First-principles data

Crystal  Symmetry  Case  Functional  Remark  Result  experiment
ZnC4H2O4·2H2O  #14  -  r2SCAN+rVV10  -  volume per atom 8.7 Å³/atom  volume = 9.06 Å³/atom (298 K, diffraction)
C1 Cr2 Ge2 Ho1  #123  -  r2SCAN  4f moments left out  max. atomic moment 1.57 μB; magnetisation μ0M 0.00 T; magnitude of the spin polarisation P at the Fermi energy 0.00 %; ferromagnetic stabilization energy relative to the lowest competing magnetic order -21 meV per magnetic atom  -
SrTe2  I4/mcm  -  r2SCAN  -  formation energy -1.34 eV atom⁻¹  -
Cr1 Ga1 O3  #148  -  r2SCAN+U  -  volume per atom 9.7 Å³/atom  -
L10 MnIr  P4/mmm  -  r2SCAN  -  energy cost of the most favourable interchange of two atoms of different species 1.31 eV  -
Ca1 Ir2 O9 Sr3  #14  -  r2SCAN  -  volume per atom 13.2 Å³/atom  volume = 13.20 Å³/atom (300 K, diffraction)
Ga1 S3 Tm1  #11  -  HSE06+D3  -  D_calc 4.75 g/cm3  -
InAsS  P21/m  (100) surface  r2SCAN  -  r2SCAN E_ads(CH4, molecular) -0.09 eV  -